First-principles data

[MACE-MPA-0 (machine-learned potential)] PdAuSb₂ in P3̄m1, at 1 GPa: V/N = 22.5 A^3/atom
[PET-OMAD-S (machine-learned potential)] ε-Cu3Sn in Pmmn, +2.4% uniaxial strain along [010]: V/N = 13.9 A^3/atom [experiment: unstrained Cu3Sn (Pmmn): volume = 14.05 Å³/atom (diffraction)]